Simulation summary

Within PET-MAD-S 1.6 (machine-learned potential), rutile TiO2 (space group P42/mnm) (remark: without LO-TO splitting) is found to have a highest Γ-point phonon frequency of 781 1/cm. Experimentally, TiO2 (P42/mnm) has a highest zone-centre phonon of 24.78 THz (rutile, B2g mode, Raman scattering).

Pb2GeSiO8 (space group Pm) was studied in GGA-PBEsol (remark: doubtful: the gap is so narrow that the bands may be inverted), where its electron band mass equals 0.50 m_0.

Pb2HgSe2Te (space group Immm) was studied in r²SCAN+rVV10 (remark: doubtful), where its DOS near E_F (about ±0.2 eV) equals 0.215 states/eV per atom.

SiMoN2F4 (space group Amm2) was studied in PW91 (remark: doubtful: it includes the strain energy of another functional's geometry), where its E_form equals -1.9 eV atom⁻¹.

Cd2SeTe (space group Cm) (-1% biaxial strain in the (001) plane) was studied in HSE06@PBE, where its theoretical band gap equals 1.1 eV.

Within GGA-PBE, SrZrNi4P4 (space group C2/m) (remark: doubtful: it includes the strain energy of another functional's geometry) is found to have an E_form of -0.8 eV atom⁻¹.

Within LDA, Ga5Al3S8 (space group P3m1) is found to have a directionally averaged hole effective mass (harmonic mean) of 0.493 m_0.

ZrNiSi2 (space group Pmn21) (-1% isotropic strain within the (010) plane) was studied in GGA-PBEsol, where its cell volume per atom equals 14 Å3/atom.

nickelous oxide (space group R-3m) (+1% isotropic strain within the (11-20) plane) was studied in GGA-PBEsol, where its highest spin magnetic moment among all atomic sites equals 1.269 μ_B, its E_strained − E_unstrained equals 1.503 meV per atom and its average in-plane stress (σ_xx + σ_yy)/2 (tensile > 0) equals 2.943 GPa. Measurements on unstrained NiO (rhombohedral, R-3m) find an ordered moment of 2 μB (for Ni, neutron diffraction).

rock-salt lead monotelluride was studied in GGA-PBEsol, where its bulk modulus B equals 45 GPa. Experiment gives PbTe (Fm-3m) a bulk modulus of 42.6 GPa (single crystal, 200 K, from single-crystal elastic constants).

ordered Mg0.25Zn0.75O (space group R3m) (uniaxial strain ∥ [1-100]: -1%) was studied in GGA-PBEsol, where its theoretical band gap equals 1.0 eV. Measurements on Mg0.25Zn0.75O (alloy, wurtzite, P63mc) find a band gap of 3.8 eV (film, 300 K, optical absorption).

HgSnCO (space group R3m) was studied in r²SCAN, where its cell volume per atom equals 17 Å3/atom.